Sc<sub>3</sub>InN<sub>4</sub> in Cmmm was studied in r²SCANh, where its calculated minimum direct band gap equals 1.797 eV.
Within HSE06@PBE, Ru<sub>2</sub>GeSi in P2<sub>1</sub> (-2.25% uniaxial strain along [010], other dimensions held) (remark: doubtful: the step to a band edge, which was taken from another method's bands, may not hold here) is found to have a calculated minimum direct band gap of 0.300 eV. In the lab, unstrained RuSi0.5Ge0.5 (alloy, P213) shows a band gap of 0.2 eV (electrical transport).
Within PBE0@PBE, WMoSe<sub>4</sub> in P-6m2 (+2.4% biaxial strain in the (0001) plane) (remark: doubtful: the step to a band edge, which was taken from another method's bands, may not hold here) is found to have a calculated minimum direct band gap of 2.381 eV. Measurements on unstrained WMoSe4 (alloy, P63/mmc) find a smallest direct gap of 1.6 eV (80 K, reflectance).
Ba<sub>2</sub>GaTaN<sub>4</sub> in P4mm was studied in HSE06@PBE, where its calculated minimum direct band gap equals 2.141 eV.
Within HSE06@PBE, KZnP in P63/mmc (+2% biaxial strain in the (0001) plane, other dimensions held) is found to have a calculated minimum direct band gap of 1.542 eV.
Within HSE03, Ti<sub>2</sub>N<sub>2</sub>O in Cmc2<sub>1</sub> (-1% uniaxial strain along [100]) is found to have a calculated minimum direct band gap of 3.089 eV.
Na<sub>3</sub>VO<sub>4</sub> in I-42m was studied in HSE06+D3(BJ), where its calculated minimum direct band gap equals 5.763 eV.
Within r²SCAN, CuAu-ordered Ga<sub>2</sub>AsP is found to have a calculated minimum direct band gap of 1.568 eV. Experimentally, GaP0.5As0.5 (alloy, F-43m) has a smallest direct gap of 2.04 eV (polycrystal, 1e+17 carriers per cm³, 300 K, electroreflectance).
WMo<sub>3</sub>Te<sub>8</sub> in Pmm2 (+1% uniaxial strain along [100]) was studied in HSE06@PBE, where its calculated minimum direct band gap equals 1.265 eV.
Within optB88-vdW, a two-dimensional structure of Ga<sub>6</sub>TeSe<sub>2</sub>S<sub>3</sub> is found to have a calculated minimum direct band gap of 1.994 eV.
RbNbO<sub>3</sub> in Amm2 (on the lattice of KNbO3) was studied in HSE06@PBE, where its calculated minimum direct band gap equals 4.423 eV.
Within GW (G₀W₀@PBE), PbF2 in Fm-3m is found to have a calculated minimum direct band gap of 6.554 eV. When it is measured, the band gap is 5.0 eV (cubic).